Calculations on CsLuS2 (space group #166) with PET-MAD-S 1.6 (machine-learned potential) yield a volume of 27.6 Å³ per atom.
Calculations on W3MoGeSi7 (space group #38) with r²SCAN yield a formation energy of -0.28 eV per atom.
With GGA-PBE, we obtain for beta-sodium disulfide (+0.5% biaxial strain in the (0001) plane) an energy relative to the unstrained cell of 0.245 meV/atom and a mean in-plane stress, positive in tension of 0.340 GPa.
Calculations on aluminum arsenate (space group #82) with GGA-PBE (remark: without LO-TO splitting) yield a highest zone-center phonon of 933 cm⁻¹.
With LDA, we obtain for β-cobalt a magnetic moment of 1.63 μB per atom. Experimentally, it has a saturation moment per atom of 1.7 μB (fcc, approximate value).
With r²SCAN, we obtain for Sr2ZrTiO6 (space group #225) a density of 5.209 g/cm³, a mean distance to the nearest neighbour of 2.146 Å, a lattice constant a of 8.058 Å and a mean distance from the Sr site to its 12 nearest neighbours of 2.850 Å.
Calculations on Ti3V3C2N4 (space group #12) (+2.4% biaxial strain in the (001) plane) with GGA-PBE yield a lattice constant a of 10.14 Å, a lattice constant b of 3.047 Å, a lattice constant c of 8.328 Å, a density of 5.385 g/cm³, a mean distance to the nearest neighbour of 2.040 Å and a shortest distance from Ti to its first shell of neighbours of 2.044 Å.
With PET-OMat-S (machine-learned potential), we obtain for MgYAuIn (space group #216) a formation energy of -0.58 eV per atom.
With PET-OMat-S (machine-learned potential), we obtain for FeNiSbI (space group P3m1) (remark: doubtful: it relaxed to a cell whose proportions differ from the given one's by over 8%) a lowest optical phonon at the zone centre (negative if imaginary) of 53.41 cm⁻¹.
With GGA-PBEsol, we obtain for trigonal tellurium (space group #152) (-0.75% uniaxial strain along [11-20]) an energy relative to the unstrained cell of 0.201 meV/atom and a uniaxial stress, positive in tension of -0.244 GPa.
With Stillinger-Weber (force field), we obtain for Cd4SSe2Te (space group #156) a lowest optical phonon at the zone centre (negative if imaginary) of 46.08 cm⁻¹.
Calculations on TiHfCN (space group #160) with GGA-PBEsol yield a formation energy of -1.48 eV per atom.
With GGA-PBE, we obtain for Cu2PbO2 (space group #15) (+4.5% shear strain between [100] and [010]) a calculated band gap of 0.67 eV. When unstrained Cu2PbO2 (C2/c) is measured, the band gap is 1.7 eV (powder, optical measurement).
Calculations on FePd (space group P63/mmc) (-2% biaxial strain in the (0001) plane) with SevenNet-l3i5 (machine-learned potential) yield a volume of 13.9 Å³ per atom.
Calculations on BiSb3SeTe5 (space group #8) (-3% biaxial strain in the (001) plane, other dimensions held) with rev-vdW-DF2 (remark: doubtful: it relaxed to a cell whose proportions differ from the given one's by over 8%) yield an energy relative to the unstrained cell of 18.99 meV/atom and a mean in-plane stress, positive in tension of -3.324 GPa.
Calculations on polar orthorhombic zirconium dioxide with LDA (remark: without LO-TO splitting) yield a highest zone-center phonon of 725 cm⁻¹. As measured, ZrO2 (monoclinic, P21/c) has a highest zone-centre phonon of 757 cm⁻¹ (highest Raman-active mode, Raman spectroscopy).